{"compound": "LuPd3", "space_group": "No. 221", "method": "LDA", "ΔE_f [eV per atom]": -0.92}
{"compound": "eulytite (Bi4Si3O12)", "method": "RPBE", "remark": "of the electrons alone, at long wavelengths", "index of refraction": 2.01, "birefringence": 0.000, "measured": "refractive index 2.05 (eulytine, at 589 nm)"}
{"compound": "ZrS3", "space_group": "No. 11", "method": "HSE", "remark": "the highest polar mode's", "TO phonon frequency at Γ [1/cm]": 556}
{"compound": "B20 PdGa", "method": "PET-MAD (a learned potential that was trained on r²SCAN), at its own relaxed structure and not DFT's", "ΔE_f [eV per atom]": -0.67, "measured": "formation enthalpy -143.2 kJ/mol (powder, direct synthesis calorimetry)"}
{"compound": "CsBiGeS4", "space_group": "No. 14", "method": "BLYP", "a [Å]": 7.036, "lattice parameter b [Å]": 7.582, "c [Å]": 20.290, "unit cell parameter beta [degrees]": 113.54}
{"compound": "alpha-KHF2", "space_group": "No. 140", "method": "PET-MAD (a learned potential that was trained on r²SCAN), at its own relaxed structure and not DFT's", "ΔE_f [eV per atom]": -2.45, "measured": "formation enthalpy -221.72 kcal/mol (α, 298 K)"}
{"compound": "Th2S3", "space_group": "No. 62", "method": "SCAN", "volume per atom [Å3/atom]": 23.3, "measured": "volume 23.61 Å³/atom (diffraction)"}
{"compound": "Ca5(BO3)3F", "space_group": "No. 8", "system": "at the r2SCAN geometry", "method": "G0W0 and the Bethe-Salpeter equation, for the lowest exciton, which may be dark or indirect", "calculated optical band gap energy [eV]": 6.48}
{"compound": "SrMg3SiN4", "space_group": "No. 88", "method": "BEEF-vdW", "ΔE_f [eV per atom]": -0.96}
{"compound": "LiGaO2", "space_group": "No. 33", "system": "at the r2SCAN geometry", "method": "r²SCAN with independent particles and r²SCAN's gap, at 589 nm", "index of refraction": 1.81, "birefringence": 0.0152, "measured": "refractive index 1.7351 (single crystal, at 580 nm, least principal value)"}
{"compound": "spinel ZnGa2O4", "method": "vdW-DF2", "volume per atom [Å3/atom]": 11.4}
{"compound": "P2Se5", "space_group": "No. 14", "method": "GGA-PBE", "a [Å]": 7.210, "lattice parameter b [Å]": 22.382, "c [Å]": 6.251, "unit cell parameter beta [degrees]": 114.67}